{"formula": "hafnium indium carbide MAX phase", "sg": "P6_3/mmc", "case": "under an applied pressure of 8 GPa", "xc": "DFT (r2SCAN)", "volume per atom [A^3/atom]": 16.7}
{"formula": "BGa2As2Sb", "sg": "P3m1", "xc": "DFT-PBEsol", "volume per atom [A^3/atom]": 21.0}
{"formula": "CZTS (Cu2ZnSnS4)", "sg": "I-4", "case": "+1.2% (001) biaxial strain", "xc": "DFT (r2SCAN)", "volume per atom [A^3/atom]": 20.0, "expt.": "unstrained Cu2ZnSnS4 (I-4): volume = 20.02 Å³/atom (293 K, diffraction)"}
{"formula": "Al2InNP2", "sg": "Imm2", "xc": "DFT-PBEsol", "volume per atom [A^3/atom]": 18.2}
{"formula": "Ba2NF", "sg": "R-3m", "case": "+1.6% (0001) biaxial strain", "xc": "BLYP", "volume per atom [A^3/atom]": 24.9}
{"formula": "ordered Ga0.5Al0.5N", "sg": "P3m1", "xc": "PET-OMAD-S (machine-learned potential)", "volume per atom [A^3/atom]": 10.9}
{"formula": "cadmium oxide (CdO)", "sg": "Fm-3m", "case": "+1.6% (001) biaxial strain", "xc": "rev-vdW-DF2", "volume per atom [A^3/atom]": 13.4, "expt.": "unstrained CdO (Fm-3m): volume = 12.94 Å³/atom (diffraction)"}
{"formula": "Rh2PtCu3", "sg": "Pm", "xc": "DFT (r2SCAN)", "volume per atom [A^3/atom]": 13.0}
{"formula": "CsCdSb", "sg": "P63/mmc", "xc": "rSCAN", "volume per atom [A^3/atom]": 41.1}
{"formula": "Al2SbBi", "sg": "I-42d", "xc": "DFT-PBEsol", "volume per atom [A^3/atom]": 30.5}
{"formula": "zinc-blende ZnS", "sg": "F-43m", "xc": "TPSS", "volume per atom [A^3/atom]": 19.9, "expt.": "volume = 19.84 Å³/atom (diffraction)"}
{"formula": "ordered InP0.75As0.25", "sg": "P3m1", "xc": "PET-MAD-S 1.6 (machine-learned potential)", "volume per atom [A^3/atom]": 26.4}
{"formula": "ordered Ga0.4Al0.6Bi", "sg": "I-4m2", "xc": "DFT (LDA)", "volume per atom [A^3/atom]": 31.1}
{"formula": "LaAs2O4Br", "sg": "P4/mmm", "xc": "vdW-DF-cx", "volume per atom [A^3/atom]": 15.6}
{"formula": "VLi3Te4", "sg": "P-43m", "xc": "PET-MAD-S 1.6 (machine-learned potential)", "volume per atom [A^3/atom]": 35.2}
{"formula": "Ir7Ni", "sg": "Fm-3m", "xc": "DFT (r2SCAN)", "volume per atom [A^3/atom]": 13.9}